First-principles data

Crystal & Symmetry & Case & experiment & Theory & Remark & Result \\
\hline
tin platinum selenide SnPtSe4 & - & sheet, in the SnPtS4 lattice & - & hybrid DFT (HSE06) & - & theoretical smallest valence-to-conduction band gap at the same k-point 1.786 eV \\
hafnium zirconium tin sulfide HfZrSnS6 & - & sheet, biaxial in-plane strain ε = -1.2% & - & hybrid DFT (HSE06) & - & theoretical smallest valence-to-conduction band gap at the same k-point 2.093 eV \\
hexagonal ZnSiN2 & P-6m2, #187 & - & - & PBE+D3(BJ) & without LO-TO splitting & top zone-centre optical mode 720 1/cm \\
orthorhombic W-Fe compound WFe & Cmmm, #65 & under biaxial strain of -3.6% in the (001) plane, other dimensions fixed & - & DFT-PBEsol & - & nearest-neighbor distance averaged over all atoms 2.520 Å; minimum first-shell distance around W 2.520 Å; d_max from W to its first coordination shell 3.016 Å \\
monoclinic Au-Cu-Sn compound AuCu3Sn4 & P2/m, #10 & biaxial ε∥ = +1%, (001) plane & - & WC & - & DOS near EF (about ±0.2 eV) 0.326 states/eV per atom \\
hexagonal Ni6CSi2 & P-62m, #189 & - & - & DFT (LDA) & - & theoretical energy band gap 0.00 eV \\
cubic ScN & - & - & volume 10.94 Å³/atom (diffraction) & SCAN & - & atomic volume 11.3 Å³/atom \\
hexagonal SiSn & P63/mmc, #194 & - & - & revPBE & - & DOS near EF (about ±0.2 eV) 0.518 states/eV per atom; average Fermi velocity 10.56 10⁵ m/s \\
tetragonal scandium tantalum niobium oxide Sc2TaNbO8 & I-4, #82 & biaxial ε∥ = -1%, (001) plane & - & DFT (r2SCAN) & - & atomic volume 10.7 Å³/atom \\
stannite Cu2ZnGeSe4 & I-42m, #121 & biaxial ε∥ = +1.5%, (001) plane & unstrained Cu2ZnGeSe4 (I-42m): volume 21.73 Å³/atom (diffraction) & PBE+D3(BJ) & - & atomic volume 22.2 Å³/atom \\
rhombohedral AuSbS2 & R3m, #160 & - & - & DFT (r2SCAN) & - & density 6.385 g/cm3; nearest-neighbor distance averaged over all atoms 2.522 Å; a 4.488 Å; cell length c 17.12 Å; mean distance d_avg of the 4 nearest atoms from the Au site 2.639 Å \\
full-Heusler MnCo2Si & - & - & volume 11.09 Å³/atom (diffraction) & DFT-PBEsol & - & atomic volume 10.7 Å³/atom \\